Calculations on cubic GeTe in Fm-3m with CHGNet 0.3.0 (machine-learned potential) yield a longitudinal wave speed cL in a polycrystal of 2.896 km/s, an aggregate shear-wave velocity VS of 0.885 km/s and a θD^el of 99.82 K. Experiment gives GeTe (R3m) a longitudinal speed of sound of 3.3 km/s (polycrystal, resonant ultrasound spectroscopy). Experiment gives GeTe (rhombohedral, R3m) a transverse speed of sound of 1.959 km/s (ceramic, 300 K, ultrasonic flaw detector). Experiment gives GeTe (trigonal, distorted NaCl, R3m) a Debye temperature of 205 K (calorimetric, three-dimensional Debye fit, 50 K to room temperature).
With PET-OMat-S (machine-learned potential), we obtain for cubic RbPbBr3 in Pm-3m a longitudinal wave speed cL in a polycrystal of 2.615 km/s, an aggregate shear-wave velocity VS of 1.347 km/s and a θD^el of 128.4 K.
Calculations on LiGa3 in Pm-3m (at the lattice parameters of LuGa3) with MACE-MPA-0 (machine-learned potential) yield a longitudinal wave speed cL in a polycrystal of 2.907 km/s, an aggregate shear-wave velocity VS of 1.450 km/s and a θD^el of 182.7 K.
Calculations on L12 Pt3Ga with SevenNet-l3i5 (machine-learned potential) yield a longitudinal wave speed cL in a polycrystal of 4.102 km/s, an aggregate shear-wave velocity VS of 1.854 km/s and a θD^el of 250.4 K.